First-principles data

When a nanosheet of monoclinic ZrPtS2Se2 (Pm) (1 monolayer) is calculated with r2SCAN+D3(BJ), the calculated smallest direct gap is 1.278 eV.
When a (001)-oriented film of OsSe2 (thickness t ≈ 9 Å) is calculated with r2SCAN meta-GGA, the calculated smallest direct gap is 0.382 eV.
We ran DFT (PBEsol) on the rhombohedral ordered Sn0.25Si0.75(11-20) surface (R3m) (film thickness: 6.1 Å, termination: H) and found that its calculated smallest direct gap is 1.453 eV.
When tetragonal AgReO4 (I4_1/a) is calculated with HSE06@PBE, the calculated smallest direct gap is 3.917 eV.
When cubic ReSTe (F-43m) is calculated with HSE03, the calculated smallest direct gap is 0.975 eV.
We ran DFT-LDA on the (110) surface of Na4H3F (P4/mmm) (12.0 Å film) and found that its calculated smallest direct gap is 3.517 eV.
When cubic BP is calculated with SCAN, the calculated smallest direct gap is 3.781 eV. Experiment gives BP (F-43m) a smallest direct gap of 4.25 eV (film, photo- and electroreflectance).
We ran HSE06@PBE on a sheet of Sb2Se3 (Pnma) (2 layers) and found that its calculated smallest direct gap is 1.333 eV. Measurements on bulk Sb2Se3 (orthorhombic, Pnma) find a smallest direct gap of 1.17 eV (298 K).